DFT results

MgHgZn2Te4 (Amm2) by LDA → calculated band gap 0.37 eV
Cu2HgSiSeTe3 (Cm, monoclinic) by r²SCAN → energy of formation -0.19 eV/atom
SrB2O3F2 (P31m) by SevenNet-0 (machine-learned potential) → shear modulus (Hill average) 50.26 GPa, Young's modulus (Hill average) 121.7 GPa, elastic constant C11 208.0 GPa, elastic constant C12 60.32 GPa, elastic constant C13 18.31 GPa, elastic constant C33 90.05 GPa
Ti2S3Te (P3m1) by LDA (VWN) → density of states within about 0.2 eV of the Fermi level 0.362 states/eV per atom
AgBiSb2Te4 (Cmmm) by MS-PBEl → density of states within about 0.4 eV of the Fermi level 0.440 states/eV per atom
H4NiO2Br2 (C2/m, monoclinic) by GGA-PBEsol (remark: doubtful) → calculated band gap 0.60 eV
RbAgCdS2 (P2/c) by GGA-PBEsol → hole mass (harmonic mean over directions) 0.856 m_e
NbV4Ni intermetallic (F-43m, cubic) by GGA-PBEsol → Poisson's ratio (Hill average) 0.358, longitudinal speed of sound in a polycrystal 6.013 km/s, transverse speed of sound in a polycrystal 2.830 km/s, elastic Debye temperature 396.7 K
Ir2AgCu3Al2 intermetallic (R3m, rhombohedral) by GGA-PBEsol → calculated band gap 0.00 eV
lanthanum copper antimonide La3Cu3Sb4 (I-43d, cubic), -0.75% (110) biaxial strain by GGA-PBEsol → volume 22.9 Å³/atom
AgAl2AsSe2 (I-4m2, tetragonal) by WC → energy of formation -0.52 eV/atom
Nb5W4Co intermetallic (P4/mmm, tetragonal) by r²SCAN+SOC (remark: not the ground state; doubtful) → calculated band gap 0.00 eV
yttrium nitride Y5N (R-3m, rhombohedral) by GGA-PBEsol → energy of formation -0.58 eV/atom
Ag3BrI2 (Imm2, orthorhombic) by r²SCAN → transverse speed of sound in a polycrystal 0.878 km/s, elastic Debye temperature 92.00 K
calcium niobium oxide Ca2Nb2O7 (C2/m, monoclinic), -2% (001) biaxial strain by r²SCAN → lattice constant a 6.664 Å, lattice constant b 9.471 Å, lattice constant c 5.606 Å, density 3.607 g/cm³, mean distance to the nearest neighbour 1.934 Å, shortest distance from O to its first shell of neighbours 1.831 Å; vs experiment: unstrained Ca2Nb2O7 (phase not stated): density = 4.39 g/cm³
gallium indium phosphide Ga2InP3 (P3m1, trigonal) by HSE06@PBE → calculated smallest direct gap 1.674 eV
barium tin oxide Ba3SnO5 (P-43m, cubic) by OFR2 → volume 20.1 Å³/atom
TiCu2 (Cmcm) by SevenNet-0 (machine-learned potential) → volume 13.4 Å³/atom
BaIrRh2In4 intermetallic (R-3m, rhombohedral), +1.5% (11-20) biaxial strain by PBEsol+DMFT → largest lasting moment of a d shell in the paramagnet 0.066 μB, largest instantaneous moment of a d shell 1.141 μB, mass enhancement of the quasiparticles 1.060
titanium manganese selenide TiMn2Se6 (P-3m1, trigonal), P = 4 GPa by rMS-RPBEl → calculated band gap 0.00 eV
C5H4N2O2 (P21/m, monoclinic) by r²SCAN+rVV10 → volume 9.4 Å³/atom; vs experiment: volume = 10.17 Å³/atom (293 K, diffraction)
americium sulfide AmS2 (P21/m, monoclinic) by HSE (remark: not the ground state) → density of states within about 0.4 eV of the Fermi level 0.168 states/eV per atom, largest spin moment on one atom 5.728 μB
Pt2TaS6 (C2/m), on the lattice of Zr2TaS6 by HSE → density of states within about 0.2 eV of the Fermi level 0.333 states/eV per atom
ZnIn2S2TeSe (P1) by GGA-PBEsol → energy of formation -0.54 eV/atom
C14N2H6SeS (P1), at 1.5 GPa by r²SCAN+D3(BJ) (remark: without LO-TO splitting) → top optical phonon 3235 cm-1
In2Ga2Al2AsN5 (C2, monoclinic) by PET-MAD-S 1.6 (machine-learned potential) → shear modulus (Hill average) 73.78 GPa, Young's modulus (Hill average) 189.6 GPa, Poisson's ratio (Hill average) 0.285, Vickers hardness (empirical estimate) 11.14 GPa, longitudinal speed of sound in a polycrystal 6.584 km/s, transverse speed of sound in a polycrystal 3.610 km/s
Co3Pd2Ge3 (P3m1), on the lattice of Co3Pd2Ni3 by GGA-PBEsol → density of states within about 0.2 eV of the Fermi level 0.884 states/eV per atom, spin polarisation near the Fermi level -20.42 %, largest spin moment on one atom 1.205 μB
PbPo (F-43m, cubic) by LDA → energy of formation 0.07 eV/atom
CrAl2 intermetallic (P6/mmm, hexagonal) by LDA (VWN) → density of states within about 0.2 eV of the Fermi level 0.731 states/eV per atom
CTe2 (Pnma, orthorhombic) by GGA-PBEsol → mean electron mass 0.81 m_e
Mn3NiAl4 intermetallic (Pmmm, orthorhombic) by GGA-PBEsol → volume 12.1 Å³/atom
r-BN, sheared by +1.5% between the [1-100] and [11-20] axes by vdW-DF-C09 (remark: doubtful) → hole mass (harmonic mean over directions) 0.909 m_e